Calculated properties

PET-OMAD-S (machine-learned potential) gives Al2AsP (No. 156) (biaxial ε∥ = -2.4%, (0001) plane) (remark: without LO-TO splitting) a highest Γ-point phonon frequency of 430 cm^-1.
PET-OMAD-S (machine-learned potential) gives the calcium cadmium copper oxide CaCdCu4O6 (No. 25) (biaxial ε∥ = +3%, (100) plane) (remark: without LO-TO splitting) a highest Γ-point phonon frequency of 585 cm^-1.
PBEsol gives the magnesium vanadium oxide Mg2V2O7 (No. 2) (biaxial ε∥ = -3%, (010) plane) (remark: without LO-TO splitting) a highest Γ-point phonon frequency of 1040 cm^-1.
r2SCAN gives the cesium silver rhodium chloride Cs2AgRhCl6 (No. 225) (lattice parameters set to Cs2KRhCl6 values) (remark: without LO-TO splitting) a highest Γ-point phonon frequency of 261 cm^-1.
LDA gives Ag3PS4 (P-43m) (remark: without LO-TO splitting) a highest Γ-point phonon frequency of 463 cm^-1.
r2SCAN gives the copper mercury tin sulfide Cu2HgSnS4 (No. 121) (biaxial ε∥ = +0.75%, (001) plane) (remark: without LO-TO splitting) a highest Γ-point phonon frequency of 341 cm^-1.
PET-OMat-S (machine-learned potential) predicts that SrAuP (P63/mmc) (remark: without LO-TO splitting) has a highest Γ-point phonon frequency of 198 cm^-1.
PBEsol predicts that ZrNi6Al intermetallic (No. 123) (biaxial ε∥ = +3%, (110) plane) (remark: without LO-TO splitting) has a highest Γ-point phonon frequency of 314 cm^-1.
PBEsol predicts that the tin hafnium fluoride SnHfF6 (No. 225) (remark: without LO-TO splitting) has a highest Γ-point phonon frequency of 621 cm^-1.
PBEsol predicts that AsBa4I5 (No. 12) (remark: without LO-TO splitting) has a highest Γ-point phonon frequency of 127 cm^-1.
PBEsol predicts that Ba2BrCIN2 (No. 8) (under 3 GPa) (remark: without LO-TO splitting) has a highest Γ-point phonon frequency of 2012 cm^-1.
PET-OMat-S (machine-learned potential) predicts that YTiCu2 intermetallic (No. 123) (remark: without LO-TO splitting) has a highest Γ-point phonon frequency of 191 cm^-1.
r2SCAN gives the gold tin bismuth antimonide Au3Sn6BiSb2 (No. 12) (+1.5% [001] uniaxial strain) (remark: without LO-TO splitting) a highest Γ-point phonon frequency of 123 cm^-1.
PET-OMat-S (machine-learned potential) predicts that Pb3S2Se4Sn3 (No. 5) (biaxial ε∥ = +0.5%, (010) plane) (remark: without LO-TO splitting) has a highest Γ-point phonon frequency of 180 cm^-1.
r2SCAN gives the lanthanum gold oxide LaAuO2 (No. 166) (under 4 GPa) (remark: without LO-TO splitting) a highest Γ-point phonon frequency of 663 cm^-1.
r2SCAN gives CdO5SiSn (No. 15) (-0.8% [001] uniaxial strain) (remark: without LO-TO splitting) a highest Γ-point phonon frequency of 959 cm^-1.
PET-MAD-S 1.6 (machine-learned potential) gives the cesium zinc antimonide Cs4ZnSb2 (No. 166) (remark: without LO-TO splitting) a highest Γ-point phonon frequency of 288 cm^-1.
EAM (force field) gives Co3Ag2Cu (C2/m) (remark: without LO-TO splitting) a highest Γ-point phonon frequency of 259 cm^-1.
r2SCAN predicts that SSeTe2Zn4 (No. 8) (-1.5% [010] uniaxial strain) (remark: without LO-TO splitting) has a highest Γ-point phonon frequency of 297 cm^-1.
rVV10 predicts that the hafnium zirconium niobium telluride HfZrNbTe6 (No. 156) (biaxial ε∥ = +0.8%, (0001) plane) (remark: without LO-TO splitting) has a highest Γ-point phonon frequency of 219 cm^-1.
MACE-MPA-0 (machine-learned potential) gives the lanthanum palladium copper germanide La2PdCuGe2 (No. 187) (under 1.5 GPa) (remark: without LO-TO splitting) a highest Γ-point phonon frequency of 195 cm^-1.
r2SCAN gives the yttrium lutetium oxide YLuO3 (No. 62) (biaxial ε∥ = +3%, (001) plane) (remark: without LO-TO splitting) a highest Γ-point phonon frequency of 633 cm^-1.
HSE03 predicts that the francium silver gallium fluoride Fr2AgGaF6 (No. 225) (+1.5% (111) biaxial strain, out-of-plane dimension fixed) (remark: without LO-TO splitting) has a highest Γ-point phonon frequency of 487 cm^-1.
rVV10 predicts that AsCa2PS6 (No. 146) (biaxial ε∥ = -0.5%, (0001) plane) (remark: without LO-TO splitting) has a highest Γ-point phonon frequency of 533 cm^-1.
optPBE-vdW gives the molybdenum phosphide Mo2P3 (No. 187) (remark: without LO-TO splitting) a highest Γ-point phonon frequency of 528 cm^-1.
SevenNet-l3i5 (machine-learned potential) predicts that Au6Cu intermetallic (No. 123) (remark: without LO-TO splitting) has a highest Γ-point phonon frequency of 142 cm^-1.
PBEsol gives Hf2ZrTiO8 (Cmmm) (remark: without LO-TO splitting) a highest Γ-point phonon frequency of 792 cm^-1.
r2SCAN+D3(BJ) predicts that the strontium bismuth oxide SrBi2O4 (No. 12) (+1.5% (100) biaxial strain, out-of-plane dimension fixed) (remark: without LO-TO splitting) has a highest Γ-point phonon frequency of 681 cm^-1.
r2SCAN gives rocksalt CTi (No. 225) (+1% [110] uniaxial strain) (remark: without LO-TO splitting) a highest Γ-point phonon frequency of 516 cm^-1.
PET-OMat-S (machine-learned potential) predicts that the lanthanum nickel zinc silicide La2NiZnSi2 (No. 25) (remark: without LO-TO splitting) has a highest Γ-point phonon frequency of 311 cm^-1.
LDA gives the zinc copper silicide ZnCuSi (No. 216) (remark: without LO-TO splitting) a highest Γ-point phonon frequency of 313 cm^-1.
PBEsol gives rocksalt OSr (-0.5% [110] uniaxial strain) (remark: without LO-TO splitting) a highest Γ-point phonon frequency of 209 cm^-1. When unstrained OSr (Fm-3m) is measured, the highest zone-centre phonon is 227 cm⁻¹ (infrared dielectric response).